First-principles data

compound  symmetry  system  observed  method  result
monoclinic Ga$_{3}$Al$_{2}$N$_{4}$P  Cm  +1% biaxial strain in the (010) plane  -  DFT (r2SCAN)  length of lattice vector a 10.97 Å; lattice parameter b 3.270 Å; c 8.126 Å; theoretical density 4.622 g cm⁻³; mean nearest-neighbour distance 1.978 Å; shortest P nearest-neighbour distance 2.244 Å
Rb3LaCl6  C2/m  -  -  DFT (r2SCAN)  length of lattice vector a 13.66 Å; lattice parameter b 8.031 Å; c 8.148 Å; theoretical density 2.703 g cm⁻³; mean nearest-neighbour distance 2.934 Å; β angle of the conventional unit cell 123.3 deg
trigonal ZrSnSSe$_{3}$  P3m1  -  -  HSE06+D3  length of lattice vector a 3.765 Å; c 12.52 Å; theoretical density 5.174 g cm⁻³; mean nearest-neighbour distance 2.647 Å; shortest S nearest-neighbour distance 2.565 Å; maximum first-shell bond length around sulfur 2.565 Å
orthorhombic Cu$_{2}$In$_{4}$SbPTe$_{4}$  C222  -  -  DFT (r2SCAN)  length of lattice vector a 6.247 Å; lattice parameter b 18.64 Å; c 6.243 Å; theoretical density 5.708 g cm⁻³; mean nearest-neighbour distance 2.605 Å
perovskite KTaO$_{3}$  -  -  a = 3.988 Å (cubic perovskite), density 6.97 g/cm³ (perovskite)  DFT (r2SCAN)  length of lattice vector a 3.990 Å; theoretical density 7.006 g cm⁻³; mean nearest-neighbour distance 2.160 Å; average distance d$_{avg}$ from K to the 12 nearest atoms 2.821 Å
tetragonal MgSe  P4$_{2}$/mnm  -  MgSe (phase not stated): density 4.268 g/cm³  DFT (r2SCAN)  length of lattice vector a 7.154 Å; c 4.264 Å; theoretical density 3.143 g cm⁻³; mean nearest-neighbour distance 2.551 Å; shortest Mg nearest-neighbour distance 2.551 Å; maximum first-shell bond length around magnesium 2.589 Å
C40 TaGe$_{2}$  -  -  a = 4.95, c = 6.74 Å (hexagonal), density 11.392 g/cm³ (CrSi2 type, X-ray density)  DFT (r2SCAN)  length of lattice vector a 4.971 Å; c 6.741 Å; theoretical density 11.27 g cm⁻³; mean nearest-neighbour distance 2.659 Å
hexagonal ZnMoN$_{2}$  P6$_{3}$/mmc  -0.5% biaxial strain in the (0001) plane  -  DFT (r2SCAN)  length of lattice vector a 2.894 Å; c 10.74 Å; theoretical density 8.067 g cm⁻³; mean nearest-neighbour distance 2.129 Å; shortest Mo nearest-neighbour distance 2.114 Å; maximum first-shell bond length around molybdenum 2.114 Å
tetragonal HfIr$_{5}$Al$_{4}$  P4/mmm  -  -  DFT (r2SCAN)  length of lattice vector a 2.974 Å; c 16.01 Å; theoretical density 14.63 g cm⁻³; mean nearest-neighbour distance 2.607 Å
trigonal AuCuCoSn  P3m1  -  -  DFT (r2SCAN)  length of lattice vector a 3.983 Å; c 4.933 Å; theoretical density 10.74 g cm⁻³; mean nearest-neighbour distance 2.508 Å; shortest Au nearest-neighbour distance 2.587 Å; maximum first-shell bond length around gold 2.632 Å
Ni2GaAl  Fm-3m  -  -  DFT (r2SCAN)  length of lattice vector a 5.738 Å; theoretical density 7.527 g cm⁻³; mean nearest-neighbour distance 2.485 Å; minimum distance from Ni to any other atom 2.485 Å
orthorhombic PNO$_{2}$F$_{6}$  Cmmm  at 1 GPa  -  HSE06+D3  length of lattice vector a 6.446 Å; c 5.232 Å; theoretical density 2.740 g cm⁻³; mean nearest-neighbour distance 1.463 Å; shortest P nearest-neighbour distance 1.601 Å; maximum first-shell bond length around phosphorus 1.616 Å